formula & space group & case & functional & remark & result & experimental value \\
\hline
BaIn2MgPd2 & P-3m1 & - & DFT-LDA & - & density of states within about 0.2 eV of the Fermi energy 0.552 states/eV per atom & - \\
ZnV2O6 & Amm2 & - & r2SCAN meta-GGA & - & static dielectric constant 13.4 & ZnV2O6 (C2/m): static permittivity = 14.6 (polycrystal, microwave dielectric measurement) \\
NiAs-type CuSn & - & +1.5% shear deformation between [0001] and [11-20] & r²SCAN+SOC & - & calculated Eg 0.00 eV & - \\
HfO3Sn & R3m & - & DFT-LDA & - & electron effective mass 0.41 m0 & - \\
Ca2CsKP2 & P4mm & - & PET-OMAD-S+D3(BJ) (machine-learned potential) & without LO-TO splitting & top zone-centre optical mode 265 cm^-1 & - \\
IrRh2Ti & P4/mmm & - & rev-vdW-DF2 & - & calculated Eg 0.00 eV & - \\
AgSe2Y & P3m1 & - & r2SCAN meta-GGA & - & calculated lowest direct bandgap 2.182 eV & - \\
Ag3Au5V2 & Amm2 & - & AM05 & doubtful: it includes the strain energy of another functional's geometry & E_f 0.09 eV atom⁻¹ & - \\
HfW2MoSi4 & Pm & - & r2SCAN meta-GGA & - & E_f -0.26 eV atom⁻¹ & - \\
Sr2CdAsSb & Cmc21 & +1% biaxial strain in the (010) plane & HSE06 hybrid DFT & - & mean atomic volume 32.0 A^3/atom & - \\
Ti2RhPtAl2 & P-6m2 & - & rev-vdW-DF2 & - & density of states within about 0.2 eV of the Fermi energy 0.578 states/eV per atom & - \\
BiCaLaTe & R3m & - & PET-OMAD-S (machine-learned potential) & - & elastic modulus C44 26.81 GPa; VRH Poisson's ratio 0.314; polycrystalline longitudinal sound velocity 2.877 km/s; polycrystalline shear wave velocity 1.497 km/s; Debye temperature (elastic) 154.3 K & - \\